First-principles data

Within DFT-r2SCAN, MnPd3Be (Pm-3m) is found to have a V/N of 15 Å3/atom.
Gd2Mg15 (R-3m) was studied in DFT-PBE, where its V/N equals 24 Å3/atom.
Experiment gives LiBaSb (P63/mmc) a volume of 31.22 Å³/atom (293 K, diffraction). LiBaSb (P4/nmm) was studied in HSEsol, where its V/N equals 30 Å3/atom.
Within r2SCAN+rVV10, PtSeCl (C2/m) is found to have a V/N of 24 Å3/atom.
dibarium ferrite (Ba2Fe2O5) (P21/m) was studied in r2SCAN+U, where its V/N equals 18 Å3/atom.
Zn3Se3·8H2O (Imm2) was studied in r2SCAN+rVV10, where its V/N equals 12 Å3/atom.
Within r2SCAN+rVV10, Ca2ZrN2 (R-3m) is found to have a V/N of 17 Å3/atom.
Within DFT-r2SCAN, LaCoAs2 (P4/nmm) (spin polarisation off) is found to have a V/N of 20 Å3/atom.
Within DFT-r2SCAN, Mn5As2O12 (R-3) is found to have a V/N of 10 Å3/atom.
Within DFT-r2SCAN, Cs2La3YCl14 (Cmcm) is found to have a V/N of 30 Å3/atom.
K2Fe2O5 (C2/m) was studied in DFT-r2SCAN, where its V/N equals 14 Å3/atom.
As measured, AgBiS2 (P-3m1) has a volume of 22.79 Å³/atom (diffraction). silver bismuth sulfide (AgBiS2) (I41/amd) was studied in DFT-PBE, where its V/N equals 23 Å3/atom.
Within DFT-r2SCAN, La2Au3Al5 (Ibam) is found to have a V/N of 21 Å3/atom.
Within DFT-r2SCAN, Mn8PdAu (P4/mmm) is found to have a V/N of 15 Å3/atom.
Within DFT-r2SCAN, MnFe2Ir2Pt (C2/m) is found to have a V/N of 14 Å3/atom.
Within DFT-r2SCAN, KCdBr3 (R3c) is found to have a V/N of 32 Å3/atom.
germane (GeH4) (I4/mmm) was studied in r2SCAN+D4, where its V/N equals 9 Å3/atom.
Experiment gives NaOH (P21/m) a volume of 10.98 Å³/atom (diffraction). Within rev-vdW-DF2, α-sodium hydroxide (Cmcm) is found to have a V/N of 11 Å3/atom.
Within DFT-r2SCAN, NbIr2Sn2Sb (P3m1) is found to have a V/N of 21 Å3/atom.
Experimentally, EuOCl (P4/nmm) has a volume of 17.54 Å³/atom (diffraction). europium oxychloride (EuOCl) (Pmmn) was studied in DFT-PBE, where its V/N equals 26 Å3/atom.
Within DFT-r2SCAN, CsK4AuSn4 (I-4) is found to have a V/N of 41 Å3/atom.
Within DFT-r2SCAN, Li3Al6O8 (P-3m1) is found to have a V/N of 9 Å3/atom.
Within r2SCAN+U, KCo2F6 (P42/mmc) is found to have a V/N of 14 Å3/atom.
When La2MoO6 (I-42m) is measured, the volume is 14.85 Å³/atom (diffraction). Within DFT-PBE, La2MoO6 (Ccce) is found to have a V/N of 15 Å3/atom.